Fr$_2$S$_2$ in No. 71 by r2SCAN+rVV10 (remark: without LO-TO splitting) → ω$_{max}$(Γ) 482 cm⁻¹
aluminum niobate in No. 109 by DFT-r2SCAN (remark: without LO-TO splitting) → ω$_{max}$(Γ) 866 cm⁻¹
BiNiIn$_2$O$_6$ in No. 146 by r2SCAN+U (remark: without LO-TO splitting) → ω$_{max}$(Γ) 582 cm⁻¹
BiAlRhO$_6$ in No. 163 by DFT-r2SCAN (remark: without LO-TO splitting) → ω$_{max}$(Γ) 628 cm⁻¹
Na$_2$B$_2$Se$_7$ in No. 15 by DFT-r2SCAN (remark: without LO-TO splitting) → ω$_{max}$(Γ) 678 cm⁻¹
Sr$_2$CuCrO$_3$S in No. 129 by DFT-r2SCAN (remark: without LO-TO splitting) → ω$_{max}$(Γ) 661 cm⁻¹
GeSbF$_5$ in No. 1 by r2SCAN+rVV10 (remark: without LO-TO splitting) → ω$_{max}$(Γ) 589 cm⁻¹
Mn3Cr4CmO12 in Im-3 by r2SCAN+U (remark: without LO-TO splitting) → ω$_{max}$(Γ) 656 cm⁻¹
Ba$_3$SnTe$_4$ in No. 123 by r2SCAN+rVV10 (remark: has imaginary modes; without LO-TO splitting) → ω$_{max}$(Γ) 135 cm⁻¹
AgZn2InS4 in I-42m by DFT-r2SCAN (remark: without LO-TO splitting) → ω$_{max}$(Γ) 334 cm⁻¹
Ba$_2$SrIn$_2$As$_4$ in No. 12 by r2SCAN+rVV10 (remark: without LO-TO splitting) → ω$_{max}$(Γ) 218 cm⁻¹
PBr5 in Pbcm by r2SCAN+rVV10 (remark: without LO-TO splitting) → ω$_{max}$(Γ) 467 cm⁻¹ [measured: highest zone-centre phonon = 474 cm⁻¹ (Raman spectroscopy)]